crystal; space group; system; experimental value; method; remark; result
hexagonal RuCoSi; P-62m; Ni on the Ru site (Ni(Ru)), 11.1% Ni doping; -; DFT (PBEsol); -; "c-axis length 2.728 angstrom; ⟨d⟩ from the doped site to its 12 NNs 2.522 angstrom; ΔV_atom/V_atom -1.714 %"
cubic In3SbS4; I-43m; -; -; DFT (PBE); -; V/N 29.3 Å³/atom
trigonal MoW2O9; P-3m1; -; -; HSE06@PBE; -; calculated E_gap 1.90 eV
monoclinic ordered Mg0.125Zn0.875O; Pm; neutral O-site vacancy (V(O)) (site 2 of 8), 32-atom cell, μi = μi(pure element); -; PBE+D3(BJ); doubtful: it includes the strain energy of another functional's geometry; energy of formation 4.28 eV
trigonal Hf2ZrC3; P-3m1; (10-10) surface, 8.6 Å thick layer; -; DFT (PBE); -; electronic density of states near the Fermi level (within about 0.2 eV) 0.645 states/eV per atom
tetragonal Ti2Mo2CN; I-4m2; neutral N-site vacancy (V(N)), 30-atom simulation cell; -; DFT (r2SCAN); -; electronic density of states near the Fermi level (within about 0.4 eV) 0.665 states/eV per atom
trigonal GaAlAsSb; P3m1; (11-20) surface, 6.3 Å thick layer; -; DFT (PBE); -; E_vac − E_CBM 4.47 eV
MoPt2-type VNi2; -; -; volume = 11.57 Å³/atom (diffraction); SevenNet-l3i5 (machine-learned potential); -; V/N 11.4 Å³/atom
SnGe; P-3m1; -; -; DFT (PBEsol); -; formation energy per atom 0.12 eV atom⁻¹
hexagonal SrLa; P-6m2; (11-20) surface, 5.8 Å thick layer; -; optB88-vdW; -; electronic density of states near the Fermi level (within about 0.2 eV) 1.655 states/eV per atom
monoclinic TiSnS4; Cm; freestanding sheet, 2L; -; r2SCAN+rVV10; doubtful; E_vac − E_CBM 6.41 eV
orthorhombic W3GeSi5; Fmm2; (010) surface, 6.8 Å thick layer; -; PET-OMat-S (machine-learned potential); -; γ_surf 2.11 J/m²